Calculated properties

## K2VS2F (P-3m1)
DFT-r2SCAN results
formation energy per atom: -1.9 eV/atom

## Sr₂Pd₃AgZn₄ (P-4m2)
DFT-r2SCAN results
formation energy per atom: -0.5 eV/atom

## LaEu₂TaO₆ (C2/m)
DFT-r2SCAN results
formation energy per atom: -3.3 eV/atom

## CaRhSn₃ (I4mm)
DFT-r2SCAN results
formation energy per atom: -0.5 eV/atom

## Sr₂PdBr (P2₁/m)
r2SCAN+rVV10 results
formation energy per atom: -1.2 eV/atom

## ScAu₆Zn₅ (Cmmm)
DFT-r2SCAN results
formation energy per atom: -0.3 eV/atom

## K₂Pb(BO₃)₂ (R-3m)
DFT-r2SCAN results
formation energy per atom: -2.0 eV/atom

## LaFeNiSi₂ (I-4m2)
DFT-r2SCAN results
formation energy per atom: -0.6 eV/atom

## YNiAl4 (Cmcm)
DFT-r2SCAN results
formation energy per atom: -0.6 eV/atom
experiment: formation enthalpy -327 kJ/mol (high-temperature direct synthesis calorimetry)

## MnRuRhSn (F-43m)
DFT-r2SCAN results
formation energy per atom: -0.4 eV/atom

## EuMgZnN2 (P3m1)
DFT-r2SCAN results
formation energy per atom: -0.7 eV/atom

## Mg₃Ni (Pnma)
DFT-r2SCAN results
formation energy per atom: -0.1 eV/atom

## Ba₃Ru₄Ga₄ (I-43m)
DFT-r2SCAN results
formation energy per atom: -0.3 eV/atom

## Ba2YZn6 (P6/mmm)
DFT-r2SCAN results
formation energy per atom: -0.2 eV/atom

## NaU₂Se₆ (Immm)
r2SCAN+rVV10 results
formation energy per atom: -1.3 eV/atom

## Ti₂TaO₆ (C2/m)
r2SCAN+U results
formation energy per atom: -3.2 eV/atom

## Ti6BSe2 (P-62m)
DFT-r2SCAN results
formation energy per atom: -0.8 eV/atom

## AgInGaBi (F-43m)
DFT-r2SCAN results
formation energy per atom: 0.2 eV/atom

## FePt (iron platinum) (C2/m)
DFT-r2SCAN results
formation energy per atom: -0.3 eV/atom
experiment: FePt (P4/mmm): formation enthalpy -45.9 kJ/mol, or -0.238 eV per atom (give or take 0.02)

## Cs2Sb (Pnma)
r2SCAN+rVV10 results
formation energy per atom: -0.6 eV/atom

## GaAmO₃ (P6₃/mmc)
DFT-r2SCAN results
formation energy per atom: -2.6 eV/atom

## Ni5IrZn4 (P4/mmm)
DFT-r2SCAN results
formation energy per atom: -0.2 eV/atom

## K₃La₂AcSe₆ (C2/m)
r2SCAN+rVV10 results
formation energy per atom: -2.1 eV/atom

## Mg₃Pt₃Zn₂ (Immm)
DFT-r2SCAN results
formation energy per atom: -0.7 eV/atom

## V₂WRu (Fm-3m)
DFT-r2SCAN results
formation energy per atom: -0.2 eV/atom

## InTi₂(PO₄)₃ (R-3c)
r2SCAN+U results
formation energy per atom: -2.7 eV/atom

## Sr3OSe2 (C2/c)
r2SCAN+rVV10 results
formation energy per atom: -2.5 eV/atom

## Sr₄Pd₂Ag₅ (P2/m)
DFT-r2SCAN results
formation energy per atom: -0.3 eV/atom

## Ti₃Si (Pm-3m)
DFT-r2SCAN results
formation energy per atom: -0.4 eV/atom

## Zr₂ON₂ (P1)
DFT-r2SCAN results
formation energy per atom: -2.4 eV/atom

## Y₃NiB₇ (Cmcm)
DFT-r2SCAN results
formation energy per atom: -0.6 eV/atom

## Ru3Pt2 (C2/m)
DFT-r2SCAN results
formation energy per atom: 0.0 eV/atom